Simulation summary

When the (11-20) surface of Ti4CuAl3 [R3m] (7.1 Å film) is calculated with PBEsol, the work function is 3.67 eV.

When Be2HgZnSe4 [Cm] is calculated with PET-OMat-S (machine-learned potential), the bulk modulus is 57 GPa.

When a neutral O vacancy (site 1 of 3) in AgGaSe2O8 [C2/m] (48-atom cell) is calculated with LDA, the calculated widest gap near the Fermi level is 1.167 eV and the calculated gap between filled and empty levels is 1.167 eV.

When a (110)-oriented surface of magnesium tin nitride (MgSnN2) [I-42d] (thickness t = 6.8 Å) is calculated with HSE06, the calculated smallest direct gap is 1.992 eV. Experimentally, bulk MgSnN2 (alloy, Fm-3m) has a band gap of 2.3 eV.

We ran PBEsol on MgCd2S3 [Immm] and found that its volume is 19.0 Å³ per atom.

When TiTaIr2 [P4/mmm] is calculated with PBEsol, the density of states within about 0.2 eV of the Fermi level is 0.625 states/eV per atom, the mean Fermi velocity is 4.104 10⁵ m/s, the shear modulus (Hill average) is 108.3 GPa, the Young's modulus (Hill average) is 287.5 GPa, the elastic constant C11 is 463.1 GPa and the elastic constant C12 is 139.9 GPa.

When Ca2MnN3 [P-1] is calculated with PBEsol, the formation energy is -0.95 eV per atom.

We ran PBEsol on the neutral W vacancy (site 1 of 2) in TaNbW2Co12 [P3m1] (48 atoms per supercell) and found that its density of states within about 0.4 eV of the Fermi level is 1.084 states/eV per atom, its spin polarisation near the Fermi level is -10.99 %, its net spin moment of the cell is 11.1 μB and its largest spin moment on one atom is 0.992 μB.

When LaPd2GeSb(110) [P4/nmm] (thickness t = 6.7 Å) is calculated with HSE12, the calculated band gap is 0.00 eV.

When Ca substituting for Mg in MgY3O [R-3m] (substitution level 1/7) is calculated with r2SCAN, the substitution energy is 1.89 eV.

We ran SOGGA on the (001) surface of ThPt2 [I4/mmm] (7.2 Å film) and found that its density of states within about 0.2 eV of the Fermi level is 0.347 states/eV per atom.

When ordered Ta0.25Nb0.75Ru3 [Im-3m] is calculated with optB88-vdW (remark: doubtful: it includes the strain energy of another functional's geometry), the energy of mixing from NbRu3 and TaRu3 in the Pm-3m structure is -0.710 meV/atom.

We ran r2SCAN+SOC on a neutral Ti antisite on the Ta site (next to 1 Ti and 7 W) in TiTa6W5 [Immm] (24 atoms per supercell) and found that its density of states within about 0.4 eV of the Fermi level is 0.922 states/eV per atom.

We ran PET-OMat-S (machine-learned potential) on Mn8Co [I4/mmm] (remark: not the ground state; without LO-TO splitting) and found that its highest zone-center phonon is 259 cm⁻¹.

We ran r2SCAN on Mg3RhAl3Si2(10-10) [P-62m] (thickness t = 17.4 Å) and found that its surface energy is 1.01 J/m².

We ran LDA on Sc3RuCoAlGa3 [P-6] (remark: doubtful: it includes the strain energy of another functional's geometry) and found that its energy of mixing from Sc3RuCoGa4 and Sc3RuCoAl4 in the P-6 structure is 30.98 meV/atom.